crystal & symmetry & case & method & remark & result & measured \\
\hline
VOBr$_2$ & Immm & non-spin-polarized & r2SCAN+D3(BJ) & - & average DOS within approximately ±0.4 eV of the Fermi level 0.632 states/eV per atom; ΔE with respect to the FM-initialized state 458.2 meV per V atom & - \\
NbTaSe & I4mm & - & HSE06+D3(BJ) & - & average DOS within approximately ±0.4 eV of the Fermi level 0.473 states/eV per atom & - \\
Zn$_2$Ni$_3$Y$_3$N$_2$ & R$\bar{3}$m & - & DFT (PBEsol) & - & average DOS within approximately ±0.4 eV of the Fermi level 0.494 states/eV per atom & - \\
HgSnAs2 & Pmm2 & - & DFT (PBEsol) & doubtful & average DOS within approximately ±0.4 eV of the Fermi level 0.155 states/eV per atom & - \\
CuRh2Se4 & Fd-3m & - & DFT (PBEsol) & - & average DOS within approximately ±0.4 eV of the Fermi level 0.440 states/eV per atom & - \\
As$_2$Au$_3$Lu & C2/m & with the lattice vectors of LaAu$_3$As$_2$ & optPBE-vdW & doubtful: a control may not isolate what it is meant to, or may not be quite as described & average DOS within approximately ±0.4 eV of the Fermi level 0.356 states/eV per atom & - \\
PdRu$_3$Zr$_8$ & P4/mmm & - & r2SCAN meta-GGA & - & average DOS within approximately ±0.4 eV of the Fermi level 0.819 states/eV per atom; modulus of rigidity (Hill average) 60.64 GPa; Hill-averaged Young's modulus 158.8 GPa; C11 252.8 GPa; C12 90.26 GPa; C13 96.94 GPa & - \\
Cr$_4$LaSe$_8$ & R$\bar{3}$m & ferromagnetic order & LAK & - & average DOS within approximately ±0.4 eV of the Fermi level 0.269 states/eV per atom; spin polarization near the Fermi level 76.29 %; largest atomic spin magnetic moment 3.124 μ_B & - \\
NbO$_2$ & C2/m & - & vdW-DF-cx & - & average DOS within approximately ±0.4 eV of the Fermi level 0.289 states/eV per atom & - \\
NbTi$_2$CrN$_4$ & Cm & 120° magnetic spiral & DFT (PBEsol) & - & average DOS within approximately ±0.4 eV of the Fermi level 0.480 states/eV per atom; largest atomic spin magnetic moment 1.835 μ_B; ΔE relative to the FM-initialised state 81.91 meV per Cr atom & - \\
In$_3$Ag$_{13}$ & Amm2 & +2% strain along [100], no Poisson relaxation & r2SCAN meta-GGA & - & average DOS within approximately ±0.4 eV of the Fermi level 0.285 states/eV per atom; total energy per atom referenced to zero strain 2.745 meV per atom; tension-positive uniaxial stress 2.078 GPa & - \\
Sb$_3$S$_3$O & P6$_3$/m & - & r2SCAN meta-GGA & doubtful & average DOS within approximately ±0.4 eV of the Fermi level 0.255 states/eV per atom & - \\
Pb$_5$In$_7$ & Pmm2 & - & r2SCAN meta-GGA & - & average DOS within approximately ±0.4 eV of the Fermi level 0.444 states/eV per atom & - \\
Ti3MoCo2Si2Ge & Ima2 & - & HSE06 hybrid DFT & - & average DOS within approximately ±0.4 eV of the Fermi level 0.354 states/eV per atom & - \\
AlGa$_5$N$_2$As$_4$ & Cm & +1.5% strain applied along the [001] axis & DFT (PBEsol) & - & average DOS within approximately ±0.4 eV of the Fermi level 0.044 states/eV per atom; total energy per atom referenced to zero strain 1.556 meV per atom; tension-positive uniaxial stress 1.953 GPa & - \\
Ni$_4$Fe$_5$Si$_3$ & Imm2 & ordered Imm2 structure with 67% unlike-atom pairs & r2SCAN meta-GGA & - & average DOS within approximately ±0.4 eV of the Fermi level 0.540 states/eV per atom; spin polarization near the Fermi level -33.52 %; largest atomic spin magnetic moment 2.917 μ_B & - \\
Pd7Ni & Fm-3m & no spin & DFT (PBEsol) & - & average DOS within approximately ±0.4 eV of the Fermi level 1.888 states/eV per atom; E − E(FM start) 95.16 meV per Ni atom & - \\
Ni$_2$GeS$_4$ & Fd$\bar{3}$m & (001) biaxial strain, ε$_∥$ = +3%, ε$_⊥$ = 0 & r2SCAN+SOC & - & average DOS within approximately ±0.4 eV of the Fermi level 0.740 states/eV per atom; total energy per atom referenced to zero strain 17.50 meV per atom; average in-plane stress (tensile positive) 5.173 GPa & - \\
Fe$_6$HfGe$_6$ & P6/mmm & biaxial ε$_∥$ = -1.6%, (10$\bar{1}$0) plane & BLYP & - & average DOS within approximately ±0.4 eV of the Fermi level 0.975 states/eV per atom; spin polarization near the Fermi level -37.53 %; largest atomic spin magnetic moment 1.442 μ_B & unstrained Fe6HfGe6 (P6/mmm): ordered moment 1.9 μB (for Fe, powder neutron diffraction at low temperature) \\
Ca4La4Sb3As & Amm2 & on the lattice of Ba4La4Sb3As & HSE06 hybrid DFT & - & average DOS within approximately ±0.4 eV of the Fermi level 0.620 states/eV per atom & - \\
MoRuSi & Pnma & - & HSE06 hybrid DFT & - & average DOS within approximately ±0.4 eV of the Fermi level 0.443 states/eV per atom & - \\
Zr4S6SeTe & P3m1 & on the lattice of Pt4S6SeTe & LAK & - & average DOS within approximately ±0.4 eV of the Fermi level 0.199 states/eV per atom & - \\
Cu$_2$La$_2$O$_5$ & Pbam & biaxial ε$_∥$ = +1.6%, (100) plane & HSE06 hybrid DFT & - & average DOS within approximately ±0.4 eV of the Fermi level 0.172 states/eV per atom; total energy per atom referenced to zero strain 3.060 meV per atom; average in-plane stress (tensile positive) 2.519 GPa & - \\
MoPtO$_4$ & P2/c & in the NiMoO$_4$ lattice & DFT-LDA & - & average DOS within approximately ±0.4 eV of the Fermi level 0.271 states/eV per atom & - \\